vdW-DF3-opt2 predicts that zinc telluride (ZnTe) has a modulus of elasticity in shear (isotropic) of 22.5 GPa, an effective isotropic Young modulus Y of 58.1 GPa, an isotropic Poisson's ratio of 0.292, an elastic stiffness c11 of 65.8 GPa, an elastic stiffness c12 of 37.0 GPa and an elastic stiffness c13 of 37.0 GPa. In the lab, it shows a shear modulus of 23.5 GPa, a Young's modulus of 61.3 GPa (bulk sample, nanoindentation), a Poisson's ratio of 0.3 (isotropic average of measured elastic constants), a C11 of 71.1 GPa (B3, single crystal, 295 K) and a C12 of 40.9 GPa (cubic).
r2SCAN+rVV10 gives diopside (calcium magnesium metasilicate) (C2/c) a modulus of elasticity in shear (isotropic) of 76.2 GPa, an effective isotropic Young modulus Y of 189 GPa, an isotropic Poisson's ratio of 0.241, an elastic stiffness c11 of 225 GPa, an elastic stiffness c12 of 80.6 GPa and an elastic stiffness c13 of 63.6 GPa. Measurements on CaMgSi2O6 (C2/c) find a shear modulus of 73 GPa (powder, ultrasonic interferometry), a Young's modulus of 165 GPa (diopside, polycrystal, quasi-isotropic average) and a Poisson's ratio of 0.252 (diopside, single crystal, 298 K, Hill average from single-crystal elastic constants, Brillouin scattering).
PBEsol gives orthorhombic dinickel silicide a modulus of elasticity in shear (isotropic) of 70.5 GPa, an effective isotropic Young modulus Y of 191 GPa, an isotropic Poisson's ratio of 0.355, an elastic stiffness c11 of 269 GPa, an elastic stiffness c12 of 164 GPa and an elastic stiffness c13 of 159 GPa. Experiment gives it a Young's modulus of 160.88 GPa.
vdW-DF2 predicts that TbN (Fm-3m) has a modulus of elasticity in shear (isotropic) of 111 GPa, an effective isotropic Young modulus Y of 266 GPa, an isotropic Poisson's ratio of 0.198, an elastic stiffness c11 of 289 GPa, an elastic stiffness c12 of 75.9 GPa and an elastic stiffness c13 of 75.9 GPa.
r2SCAN0 gives CsCl-type CsBr (Pm-3m) a modulus of elasticity in shear (isotropic) of 9.49 GPa, an effective isotropic Young modulus Y of 23.7 GPa, an isotropic Poisson's ratio of 0.249, an elastic stiffness c11 of 31.3 GPa, an elastic stiffness c12 of 8.0 GPa and an elastic stiffness c13 of 8.0 GPa. Experimentally, it has a shear modulus of 8.6 GPa, a Young's modulus of 22 GPa, a Poisson's ratio of 0.27, a C11 of 30.63 GPa (CsCl type, single crystal, 298 K, adiabatic) and a C12 of 7.8 GPa (300 K).
PBE predicts that cubic Laves phase ZrMo2 has a modulus of elasticity in shear (isotropic) of 57.9 GPa, an effective isotropic Young modulus Y of 157 GPa, an isotropic Poisson's ratio of 0.361, an elastic stiffness c11 of 255 GPa, an elastic stiffness c12 of 155 GPa and an elastic stiffness c13 of 155 GPa. Experimentally, ZrMo2 (Fd-3m) has a shear modulus of 66.1 GPa (C15 Laves, polycrystal, corrected for porosity, sample contains 5% Mo, pulse-echo ultrasound).
r2SCAN+rVV10 predicts that lead germanate (Pb5Ge3O11) (P3) has a modulus of elasticity in shear (isotropic) of 24.5 GPa, an effective isotropic Young modulus Y of 61.3 GPa, an isotropic Poisson's ratio of 0.250, an elastic stiffness c11 of 70.4 GPa, an elastic stiffness c12 of 25.0 GPa and an elastic stiffness c13 of 20.1 GPa. As measured, Pb5Ge3O11 (P3) has a shear modulus of 23.91 GPa (trigonal, single crystal, 298 K, Hill average of single-crystal constants, adiabatic, resonance), a Poisson's ratio of 0.248 (trigonal, single crystal, 298 K, Hill average of single-crystal constants, adiabatic, resonance), a C11 of 67.8 GPa (298 K, ultrasonic pulse superposition), a C12 of 25.7 GPa (298 K, ultrasonic) and a C13 of 18.9 GPa (298 K, ultrasonic).
HSE06+D3, on the crystal relaxed again in that predicts that rhombohedral bismuth (R-3m) (remark: relaxed again to a volume 8% smaller than its ground state's) has a modulus of elasticity in shear (isotropic) of 25.6 GPa, an effective isotropic Young modulus Y of 64.9 GPa, an isotropic Poisson's ratio of 0.266, an elastic stiffness c11 of 98.2 GPa, an elastic stiffness c12 of 27.1 GPa and an elastic stiffness c13 of 31.7 GPa. In the lab, it shows a shear modulus of 12 GPa (cast), a Young's modulus of 31.7 GPa (298 K), a Poisson's ratio of 0.33 (polycrystal, 295 K), a C11 of 62.8 GPa (trigonal, single crystal, 293 K), a C12 of 24.88 GPa (single crystal, 298 K, adiabatic) and a C13 of 24.4 GPa (295 K, quoted from Pace et al.).